Computed values

PET-OMAD-S (machine-learned potential) gives Ga7P4As3 (space group R3m) a volume per atom of 21 Å^3/atom.

GFN1-xTB (tight binding) predicts that SnSi$_2$ (space group P3m1, trigonal) has a volume per atom of 25 Å^3/atom.

MACE-MPA-0 (machine-learned potential) gives SnPt$_5$Si (space group P4/mmm, tetragonal) a volume per atom of 16 Å^3/atom.

DFT (LDA) predicts that AlCuAg (space group P3m1, trigonal) has a volume per atom of 14 Å^3/atom.

Measurements on TaGaSr2O6 (I4/m) find a volume of 12.27 Å³/atom (298 K, diffraction). SevenNet-l3i5 (machine-learned potential) predicts that TaGaSr$_2$O$_6$ (space group P4/mbm, tetragonal) has a volume per atom of 13 Å^3/atom.

In experiments on AlN (P63mc), the volume is 10.43 Å³/atom (diffraction). PET-OMAD-S (machine-learned potential) predicts that AlN (space group F$\bar{4}$3m, cubic) has a volume per atom of 10 Å^3/atom.

PET-MAD-S 1.6+D3(BJ) (machine-learned potential) gives KLiAu2S2 (space group Amm2) (-0.8% biaxial strain in the (001) plane) a volume per atom of 23 Å^3/atom.

Experiment gives unstrained ZrN (Fm-3m) a volume of 11.99 Å³/atom (diffraction). DFT-PBE gives rocksalt ZrN (space group Fm$\bar{3}$m, cubic) (biaxially strained by -0.75% in the (001) plane) a volume per atom of 12 Å^3/atom.

Experiment gives unstrained K2GeAs2 (Ibam) a volume of 30.58 Å³/atom (diffraction). DFT-PBEsol gives K$_2$GeAs$_2$ (space group Ibam, orthorhombic) (biaxially strained by +1% in the (001) plane) a volume per atom of 31 Å^3/atom.

MACE-MPA-0 (machine-learned potential) predicts that LuScLa$_2$O$_6$ (space group P4/mmm, tetragonal) has a volume per atom of 14 Å^3/atom.

DFT-PBE predicts that Ca2TiRuO6 (space group I4/m) has a volume per atom of 12 Å^3/atom.

DFT-PBEsol predicts that AlCuNiRu (space group P4mm, tetragonal) has a volume per atom of 12 Å^3/atom.

DFT-PBEsol predicts that AlTi (space group P$\bar{6}$m2, hexagonal) has a volume per atom of 16 Å^3/atom.

As measured, unstrained GaAs (F-43m) has a volume of 22.59 Å³/atom (diffraction). MACE-MPA-0+D3(BJ) (machine-learned potential) predicts that SC16 GaAs (space group Pa$\bar{3}$, cubic) (biaxially strained by +3% in the (111) plane) has a volume per atom of 22 Å^3/atom.

SevenNet-l3i5 (machine-learned potential) gives ZrTi3Si4 (space group Pmc21) (Pmc21 order with 30% unlike pairs) a volume per atom of 16 Å^3/atom.

DFT-PBEsol predicts that AlGa$_4$InAs$_6$ (space group Cm, monoclinic) has a volume per atom of 24 Å^3/atom.